Calculated properties

r²SCAN+rVV10 run on TaPt5 (Cmmm) finished: mean atomic volume = 15.4 Å3/atom
r2SCAN run on Ga5N2As3 (R3m), at 3 GPa finished: mean atomic volume = 17.4 Å3/atom
vdW-DF2 run on GaIn₄As₅ (Imm2, orthorhombic), uniaxial strain ε = -3% along [100] finished: mean atomic volume = 30.6 Å3/atom
TM run on Mg₃GeS₄ (I4̄2m, tetragonal) finished: mean atomic volume = 23.6 Å3/atom
OFR2 run on Zn₂Mg₂SeTe₃ (P4̄m2, tetragonal) finished: mean atomic volume = 28.7 Å3/atom
PBEsol run on AuCo₃Ca₂ (R3̄m, rhombohedral), +2% equibiaxial strain in (101̄0) finished: mean atomic volume = 16.5 Å3/atom
LDA run on SnW (I4/mmm, tetragonal) finished: mean atomic volume = 19.9 Å3/atom
EAM (force field) run on Cu₂Ni₃ (R3̄m, rhombohedral), 8 GPa finished: mean atomic volume = 10.8 Å3/atom
r²SCAN0 run on Ca₈N₂Sb₂TeSe (Amm2, orthorhombic) finished: mean atomic volume = 25.3 Å3/atom
r²SCAN+rVV10 run on rocksalt GaAs (Fm3̄m, cubic) finished: mean atomic volume = 18.7 Å3/atom; vs experiment: GaAs (F-43m): volume = 22.59 Å³/atom (diffraction)
r²SCAN+D3(BJ) run on ZnN₆ (P2₁/c, monoclinic) finished: mean atomic volume = 13.5 Å3/atom
r2SCAN run on Rh₆IrSc (Fm3̄m, cubic) finished: mean atomic volume = 14.2 Å3/atom